Simulation summary

Compound	Space group	Functional	Remark	Result	expt.
Pd2NiAu	#123	PBEsol	-	elastic constant C12 140.4 GPa; elastic constant C13 180.1 GPa; elastic constant C33 225.4 GPa; elastic constant C44 91.56 GPa; largest spin moment on one atom 0.860 μB; Poisson's ratio (Hill average) 0.365	-
Mn2CoNi	#119	PBEsol	doubtful	elastic constant C12 176.8 GPa; elastic constant C13 126.9 GPa; elastic constant C33 272.7 GPa; elastic constant C44 167.8 GPa; largest spin moment on one atom 2.384 μB; Poisson's ratio (Hill average) 0.230	-
FeCo2Ni	#99	PBEsol	-	elastic constant C12 63.89 GPa; elastic constant C13 180.5 GPa; elastic constant C33 327.5 GPa; elastic constant C44 146.7 GPa; largest spin moment on one atom 2.510 μB; Poisson's ratio (Hill average) 0.293	-
MnPt2Al	#123	r²SCAN	not the ground state	elastic constant C12 98.60 GPa; elastic constant C13 148.7 GPa; elastic constant C33 266.5 GPa; elastic constant C44 89.85 GPa; largest spin moment on one atom 4.232 μB; Poisson's ratio (Hill average) 0.312	-
VRuCoGa	#216	PBEsol	-	elastic constant C12 219.2 GPa; elastic constant C44 112.6 GPa; largest spin moment on one atom 0.678 μB; Poisson's ratio (Hill average) 0.374; longitudinal speed of sound in a polycrystal 5.885 km/s; transverse speed of sound in a polycrystal 2.638 km/s	-
NbMnRuIr	#216	r²SCAN	-	elastic constant C12 184.5 GPa; elastic constant C44 129.3 GPa; largest spin moment on one atom 4.047 μB; Poisson's ratio (Hill average) 0.305; longitudinal speed of sound in a polycrystal 5.573 km/s; transverse speed of sound in a polycrystal 2.949 km/s	-
Ir2CoZn	P4mm	PBEsol	-	elastic constant C12 111.0 GPa; elastic constant C13 193.3 GPa; elastic constant C33 273.8 GPa; elastic constant C44 151.5 GPa; largest spin moment on one atom 1.069 μB; Poisson's ratio (Hill average) 0.279	-
MnAl2O4 spinel	-	PBEsol	not the ground state; doubtful: two programs disagree under PBEsol	elastic constant C12 159.6 GPa; Poisson's ratio (Hill average) 0.320; longitudinal speed of sound in a polycrystal 8.503 km/s	C12 = 164.8 GPa (single crystal, Brillouin scattering)
RhCo	#141	PBEsol	-	elastic constant C12 175.7 GPa; elastic constant C13 176.3 GPa; elastic constant C33 376.3 GPa; elastic constant C44 168.4 GPa; largest spin moment on one atom 1.444 μB; Poisson's ratio (Hill average) 0.272	-
TiMnRh2	#123	PBEsol	-	elastic constant C12 186.3 GPa; elastic constant C13 139.7 GPa; elastic constant C33 290.1 GPa; elastic constant C44 91.79 GPa; largest spin moment on one atom 3.839 μB; Poisson's ratio (Hill average) 0.321	-
CoPtNi2	#119	PBEsol	-	elastic constant C12 197.1 GPa; elastic constant C13 194.4 GPa; elastic constant C33 345.8 GPa; elastic constant C44 143.6 GPa; largest spin moment on one atom 1.798 μB; Poisson's ratio (Hill average) 0.302	-
Mn2IrSi	#216	PBEsol	-	elastic constant C12 213.8 GPa; elastic constant C44 143.7 GPa; largest spin moment on one atom 2.851 μB; Poisson's ratio (Hill average) 0.316; longitudinal speed of sound in a polycrystal 5.986 km/s; transverse speed of sound in a polycrystal 3.104 km/s	-
TiCrIrZn	#216	PBEsol	-	elastic constant C12 158.9 GPa; elastic constant C44 132.1 GPa; largest spin moment on one atom 2.822 μB; Poisson's ratio (Hill average) 0.295; longitudinal speed of sound in a polycrystal 5.439 km/s; transverse speed of sound in a polycrystal 2.932 km/s	-
Ru2CoAg	#156	PBEsol	-	elastic constant C12 170.1 GPa; elastic constant C13 120.3 GPa; elastic constant C33 357.1 GPa; elastic constant C44 63.44 GPa; largest spin moment on one atom 1.465 μB; Poisson's ratio (Hill average) 0.309	-
MnSi2	#139	r²SCAN	-	elastic constant C12 168.1 GPa; elastic constant C13 109.7 GPa; elastic constant C33 486.6 GPa; elastic constant C44 190.3 GPa; largest spin moment on one atom 1.160 μB; orbital moment of the most magnetic element 0.002 μB	-
TiRuCoGe	#216	PBEsol	-	elastic constant C12 200.9 GPa; elastic constant C44 101.1 GPa; largest spin moment on one atom 0.822 μB; Poisson's ratio (Hill average) 0.363; longitudinal speed of sound in a polycrystal 5.931 km/s; transverse speed of sound in a polycrystal 2.751 km/s	-
Rh2NiAl	Fm-3m	PBEsol	-	elastic constant C12 209.5 GPa; elastic constant C44 143.3 GPa; largest spin moment on one atom 0.838 μB; Poisson's ratio (Hill average) 0.361	-